{"formula": "MnGaGe", "sg": "P4/nmm, tetragonal", "xc": "optB88-vdW", "net magnetic moment [μB/atom]": 0.6, "experiment": "net moment 0.553 μB/atom (at 4.2 K, from the saturation magnetisation)"}